{"formula": "Ag2GeO3", "sg": "Imm2", "xc": "MACE-MPA-0 (machine-learned potential)", "remark": "without LO-TO splitting", "maximum zone-center phonon frequency (no LO-TO splitting) [cm^-1]": 723}
{"formula": "Se2Te", "sg": "C2, No. 5", "xc": "rVV10", "incompressibility [GPa]": 28}
{"formula": "TaTi2", "sg": "Fd-3m", "case": "on the lattice of TaV2", "xc": "DFT (r2SCAN)", "magnetic moment per atom [Bohr magnetons per atom]": 0.61}
{"formula": "C2GePTi4", "sg": "P-6m2, No. 187", "xc": "PET-MAD-S 1.6 (machine-learned potential)", "atomic volume [A^3/atom]": 12.9}
{"formula": "BrClH2O2PbSr", "sg": "P3m1, No. 156", "xc": "B1WC", "calculated smallest direct gap [eV]": 4.748}
{"formula": "CCo2In2Y2", "sg": "C2/m, No. 12", "case": "at 10 gigapascals", "xc": "DFT (PBEsol)", "atomic volume [A^3/atom]": 16.5}
{"formula": "barium vanadium sulfide", "sg": "Pm-3m, No. 221", "case": "at 4 gigapascals", "xc": "PET-OMat-S (machine-learned potential)", "atomic volume [A^3/atom]": 20.5, "observed": "BaVS3 (P63/mmc) at ambient pressure: volume 22.06 Å³/atom (diffraction)"}
{"formula": "In2AlBN4", "sg": "Pm", "xc": "SCAN", "calculated smallest direct gap [eV]": 1.268}
{"formula": "Cr2MoN4V", "sg": "P-6m2, No. 187", "case": "P-6m2 configuration, 18% heteroatomic pairs", "xc": "hybrid DFT (HSE06)", "DOS near E_F (about ±0.4 eV) [states/eV per atom]": 0.326}
{"formula": "Al2Au2Ga", "sg": "Cmc21, No. 36", "xc": "DFT (PBEsol)", "enthalpy of formation [eV per atom]": -0.26}
{"formula": "Ni2Te3", "sg": "R-3, No. 148", "xc": "DFT (r2SCAN)", "enthalpy of formation [eV per atom]": -0.21}
{"formula": "Ca3NbO9TaZn", "sg": "P3m1, No. 156", "xc": "DFT (r2SCAN)", "calculated smallest direct gap [eV]": 3.726}
{"formula": "triiron boride", "sg": "I-42m, No. 121", "case": "(001) biaxial strain, ε_∥ = +3%, ε_⊥ = 0", "xc": "DFT (PBEsol)", "DOS near E_F (about ±0.4 eV) [states/eV per atom]": 0.869, "spin polarization near E_F [%]": -3.37, "largest local spin magnetic moment μ_spin [μB]": 2.026, "E_strain [meV/atom]": 27.44, "half-trace of the in-plane stress tensor (compression negative) [GPa]": 15.08}
{"formula": "F8NbSc", "sg": "Amm2, No. 38", "xc": "evGW0@r2SCAN", "calculated smallest direct gap [eV]": 8.823, "median optical transition energy [eV]": 14.63}
{"formula": "cubic perovskite barium zirconate", "case": "(110) biaxial strain, ε_∥ = -3%, ε_⊥ = 0", "xc": "HISS", "calculated smallest direct gap [eV]": 5.763, "m_h* (harmonic average over directions) [m_0]": 1.156, "observed": "unstrained BaZrO3 (cubic perovskite, Pm-3m): smallest direct gap 4.89 eV (UV-visible transmittance)"}
{"formula": "InB3PBi3", "sg": "Pmm2", "xc": "hybrid DFT (HSE06)", "DOS near E_F (about ±0.2 eV) [states/eV per atom]": 0.139}
{"formula": "FePd4Ni4", "sg": "C2/m", "case": "-2% biaxial strain in the (100) plane", "xc": "DFT (PBEsol)", "atomic volume [A^3/atom]": 12.2}
{"formula": "CoGe2NiTi2", "sg": "Pmc21, No. 26", "case": "lattice fixed to that of Ti2CoIrGe2", "xc": "hybrid DFT (HSE06)", "DOS near E_F (about ±0.4 eV) [states/eV per atom]": 0.467}
{"formula": "BaLiP", "sg": "P63/mmc, No. 194", "xc": "DFT (r2SCAN)", "enthalpy of formation [eV per atom]": -1.11}
{"formula": "CuNi5", "sg": "P-6m2, No. 187", "case": "(0001) biaxial strain, ε_∥ = +1.5%, ε_⊥ = 0", "xc": "DFT (PBEsol)", "average nearest-neighbor distance ⟨d_NN⟩ [Å]": 2.466, "d_min(Cu–first shell) [Å]": 2.490, "maximum first-shell Cu–neighbour separation r_max [Å]": 2.522}
{"formula": "K2MgSe3SiTe", "sg": "Cm, No. 8", "case": "lattice fixed to that of MgTl2SiTeSe3", "xc": "AK13", "median optical transition energy [eV]": 7.106}
{"formula": "AuCaLaSSe2", "sg": "Cmcm, No. 63", "case": "at 8 gigapascals", "xc": "DFT (r2SCAN)", "a [Å]": 3.995, "unit-cell edge length b [Å]": 12.88, "c-axis lattice parameter [Å]": 10.39, "ρ_calc [g/cc]": 7.027, "average nearest-neighbor distance ⟨d_NN⟩ [Å]": 2.643, "d_min(Au–first shell) [Å]": 2.532}
{"formula": "MoS2Te2Ti", "sg": "P-6m2, No. 187", "case": "under biaxial strain of +2.25% in the (0001) plane", "xc": "hybrid DFT (HSE06)", "calculated electronic band gap [eV]": 0.00}
{"formula": "AgSn", "sg": "Cmcm, No. 63", "xc": "optPBE-vdW", "atomic volume [A^3/atom]": 23.1}
{"formula": "Co2MoNbSi4", "sg": "P-4m2, No. 115", "xc": "DFT (PBEsol)", "enthalpy of formation [eV per atom]": -0.35}
{"formula": "O8RhSSe", "sg": "Cm, No. 8", "case": "at 8 gigapascals", "xc": "HSE06+D3(BJ)", "largest local spin magnetic moment μ_spin [μB]": 0.553}
{"formula": "GaN6Sc3Y2", "sg": "Pm, No. 6", "xc": "hybrid DFT (HSE06)", "calculated electronic band gap [eV]": 1.32}
{"formula": "PdPtSi", "sg": "P4/nmm, No. 129", "xc": "DFT (r2SCAN)", "DOS near E_F (about ±0.2 eV) [states/eV per atom]": 0.177, "energy difference ΔE with respect to the Pnma phase [meV/atom]": 87.34}
{"formula": "CoScSi2Ta", "sg": "C2/m, No. 12", "case": "at 4 gigapascals", "xc": "DFT (r2SCAN)", "DOS near E_F (about ±0.2 eV) [states/eV per atom]": 0.596}
{"formula": "MgSc3Pt2", "sg": "P4/mmm", "xc": "hybrid DFT (HSE06)", "remark": "doubtful: it includes the strain energy of another functional's geometry", "enthalpy of formation [eV per atom]": -0.98}
{"formula": "AlAsSSi", "sg": "P3m1, No. 156", "xc": "PBEsol+D3(BJ)", "lowest zone-center optical phonon frequency (negative if imaginary) [cm^-1]": 76.94, "photon energy at which the absorption coefficient reaches 10 μm⁻¹ [eV]": 2.329, "589 nm reflectivity [%]": 33.25, "optical constant n at 589 nm": 3.694, "extinction coefficient k at 589 nm": 0.319, "optical constant n at 193 nm": 1.642}
{"formula": "Co3Fe7", "sg": "P3m1, No. 156", "xc": "DFT (r2SCAN)", "magnetic moment per atom [Bohr magnetons per atom]": 2.41, "observed": "Fe0.7Co0.3 (alloy, bcc, Im-3m): saturation moment per atom 2.45 μB"}